First-principles data

| formula | space group | case | functional | remark | result | experimental value |
|---|---|---|---|---|---|---|
| monoclinic Sn<sub>2</sub>NbS<sub>4</sub>Se<sub>2</sub> | Cm, monoclinic | - | DFT (r2SCAN) | - | density of states within about 0.2 eV of the Fermi level 0.219 states/eV per atom | - |
| trigonal Hg<sub>2</sub>SSe | P3m1, trigonal | (11-20) slab, slab thickness = 6.5 Å | DFT (PBE) | - | mean distance to the nearest neighbour 2.557 Å; distance between the film's outermost nuclei 4.737 Å; shortest distance between two atoms 2.484 Å | - |
| orthorhombic tridymite (silicon dioxide) | C222<sub>1</sub>, orthorhombic | (110) slab, slab thickness = 13.1 Å | DFT (LDA) | - | theoretical band gap 1.7 eV | bulk SiO2 (phase not stated): band gap = 9.0 eV (300 K) |
| intermetallic ZrPt | - | (001)-cut slab, thickness ≈ 8 Å, Si substituted for the outermost Pt | DFT (PBE) | - | theoretical band gap 0.0 eV | - |
| damiaoite (In<sub>2</sub>Pt) | - | Al<sub>In</sub> center, substitution level 1/16 | DFT (PBEsol) | - | substitution energy -0.3 eV | - |
| rhombohedral B<sub>6</sub>P (boron subphosphide) | R-3m, rhombohedral | Si<sub>B</sub> center (next to 5 B and 1 P), substitution level 1/24 | DFT (PBE) | - | substitution energy 3.7 eV | - |
| α-titanium nitride iodide | Pmmn, orthorhombic | isolated sheet, 1-layer | DFT (LDA) | doubtful: it includes the strain energy of another functional's geometry | energy of formation -1.5 eV/atom | - |
| monoclinic AlCl3 | C2/m | nanosheet, 1 layer thick | vdW-DF-cx | - | ionization energy 7.8 eV | - |
| NaSn2As2 | R-3m | - | DFT (PBE) | - | volume 27 Å³/atom | volume = 25.55 Å³/atom (diffraction) |
| monoclinic Zn<sub>4</sub>S<sub>2</sub>SeTe | Pm, monoclinic | V<sub>Zn</sub>[0] center (site 2 of 4), 32-atom supercell | DFT (PBE) | - | mean outward shift of the defect site's first shell of neighbours -0.062 Å; largest shift of a host atom 0.328 Å | - |
| orthorhombic intermetallic IrAuAg<sub>2</sub> | Pmm2, orthorhombic | - | DFT (PBE) | - | lattice constant a 2.833 Å; lattice constant b 4.806 Å; lattice constant c 4.945 Å | - |
| beta-NaFeO2-type lithium gallium sulfide | - | (010) slab, slab thickness = 3.9 Å | DFT (LDA) | - | electron affinity 3.7 eV | - |
| tetragonal LaRu<sub>2</sub>P<sub>2</sub> (lanthanum ruthenium phosphide) | I4/mmm, tetragonal | Ag<sub>Ru</sub> center, 10% Ag-doped | DFT (PBE) | - | density of states within about 0.4 eV of the Fermi level 0.518 states/eV per atom | - |
| orthorhombic platinum silicide | - | (010) slab, slab thickness = 9.0 Å | DFT (PBEsol) | - | surface energy 1.7 J/m2 | - |
| ThPt2 | Fd-3m | neutral Th vacancy, 24-atom cell | DFT (r2SCAN) | - | density of states within about 0.4 eV of the Fermi level 0.537 states/eV per atom | - |
| monoclinic Sn<sub>3</sub>Ge<sub>5</sub>S<sub>3</sub>Se<sub>5</sub> | Pm, monoclinic | isolated sheet, thickness of 2 layers | DFT (r2SCAN) | doubtful | electron affinity 4.0 eV | - |
| TiSiC2 | P3m1 | V substituting for Ti (site 2 of 3), 1 in 12 | DFT (PBEsol) | doubtful: the moment doesn't fit the electron count, so bands are partly filled on this k-mesh | net spin moment of the cell 0.878 μB; largest spin moment on one atom 0.155 μB | - |
| zinc-blende indium(III) antimonide | - | (110) slab, slab thickness = 7.0 Å | DFT (PBE) | - | ionization energy 4.6 eV | ionisation energy = 4.77 eV (single crystal, (110) face, 300 K, p-type, 5e14 cm-3, photoelectric emission) |
| cubic NaTl (sodium thallide) | Fd-3m, cubic | - | PBE+D3(BJ) | - | theoretical band gap 0.0 eV | - |
| tetragonal SiGe<sub>7</sub> | P-42m, tetragonal | V<sub>Ge</sub>[0] center (site 1 of 3), Ge-rich chemical potentials, 32 atoms per supercell, biaxial ε<sub>∥</sub> = -1.5% in (001) | SevenNet-0 (machine-learned potential) | - | defect formation energy 1.2 eV | - |
| rock-salt zirconium monocarbide | - | (001) slab, slab thickness = 9.4 Å | DFT (PBEsol) | - | density of states within about 0.2 eV of the Fermi level 0.184 states/eV per atom | - |
| orthorhombic ZrHfCN | Pmn2<sub>1</sub>, orthorhombic | - | DFT (PBE) | without LO-TO splitting | top optical phonon 681 cm-1 | - |
| 3R-WS2 | R3m | sheet, 2 layers | DFT (r2SCAN) | doubtful | electron affinity 3.9 eV | - |
| Bi2Te2Se | R-3m | sheet, 1 layer | PET-OMat-S+D3(BJ) (machine-learned potential) | - | cleavage energy 0.4 J/m2 | - |
| rhombohedral MnHgTe<sub>2</sub> (manganese mercury telluride) | R3m, rhombohedral | (11-20) slab, slab thickness = 4.5 Å | DFT (PBEsol) | not the ground state | mean distance to the nearest neighbour 2.664 Å; distance between the film's outermost nuclei 2.912 Å; shortest distance between two atoms 2.633 Å | - |
| hcp cobalt | P6<sub>3</sub>/mmc, hexagonal | (10-10) slab, slab thickness = 13.0 Å | MEAM (force field) | - | surface energy 2.1 J/m2 | Co (β (HCP), P63/mmc): mean surface energy = 2.1 J/m² |
| matlockite-type barium hydride chloride | - | (100) slab, slab thickness = 6.6 Å | PBE+D3 | - | ionization energy 4.6 eV | - |
| orthorhombic InGa<sub>2</sub>P<sub>3</sub> (indium gallium phosphide) | Imm2, orthorhombic | (010) slab, slab thickness = 11.8 Å | DFT (LDA) | - | electron affinity 4.6 eV | - |
| monoclinic Al<sub>4</sub>GaBAs<sub>6</sub> | Cm, monoclinic | - | DFT (PBE) | - | mean distance from Al to its 4 nearest neighbours 2.464 Å; mean distance from B to its 4 nearest neighbours 2.223 Å | - |
| Bi3SbTe6 | - | sheet | PBE+D3 | - | theoretical widest gap near the Fermi level 0.882 eV; theoretical gap between filled and empty levels 0.882 eV | - |
| PtPdTe4 | P21/c | - | PET-MAD-S 1.6 (machine-learned potential) | - | shear modulus (Hill average) 11.94 GPa; Young's modulus (Hill average) 34.01 GPa | - |
| orthorhombic GeSi<sub>3</sub>O<sub>8</sub> | Cmmm, orthorhombic | V<sub>Si</sub>[0] center (site 2 of 2), 24-atom supercell | rSCAN | - | net spin moment of the cell 3.969 μB; largest spin moment on one atom 0.365 μB | - |